Simulation summary

1. PtO(SO4) in P-1: r2SCAN+rVV10 formation energy -0.93 eV atom⁻¹
2. Al2SiO5 in Pnnm, No. 58: r2SCAN+rVV10 formation energy -3.25 eV atom⁻¹ [experimental value: formation enthalpy = -2592 kJ/mol (298 K, NIST-JANAF thermochemical tables)]
3. ZrNiSi in Pnma, No. 62: r2SCAN meta-GGA formation energy -0.94 eV atom⁻¹
4. Cr5B4 in Pnma, No. 62: r2SCAN meta-GGA formation energy -0.29 eV atom⁻¹
5. Sr2SbF in P2_1/c, No. 14: r2SCAN meta-GGA formation energy -2.31 eV atom⁻¹
6. Ge2Se3 in C2/m, No. 12, no spin: r2SCAN+rVV10 formation energy -0.27 eV atom⁻¹
7. Au2SbO3 in P-1, No. 2: r2SCAN+rVV10 formation energy -0.84 eV atom⁻¹
8. BaTe in Immm, No. 71: r2SCAN+rVV10 formation energy -1.98 eV atom⁻¹ [experimental value: BaTe (Fm-3m): formation enthalpy = -269.6 kJ/mol]
9. Mn2Au2O5 in P-3m1, No. 164: r2SCAN+U formation energy -1.22 eV atom⁻¹
10. K3AsS4 in Pnma, No. 62: HSE06 hybrid DFT formation energy -0.97 eV atom⁻¹
11. Li2IrTeSe5 in Cmmm, No. 65: r2SCAN meta-GGA formation energy -0.39 eV atom⁻¹
12. delta1-MoN: r2SCAN meta-GGA formation energy -0.41 eV atom⁻¹ [experimental value: MoN (phase not stated): formation enthalpy = -70 kJ/mol]
13. MgSnAsP in I2_12_12_1, No. 24: r2SCAN+rVV10 formation energy -0.40 eV atom⁻¹
14. Nb2Cu2B in Cmcm, No. 63: r2SCAN meta-GGA formation energy -0.21 eV atom⁻¹
15. VSbO4Se in P4/nmm, No. 129: r2SCAN+U+rVV10 formation energy -1.46 eV atom⁻¹
16. (NH4)4P4O12 in Cmce, No. 64: r2SCAN+rVV10 formation energy -1.33 eV atom⁻¹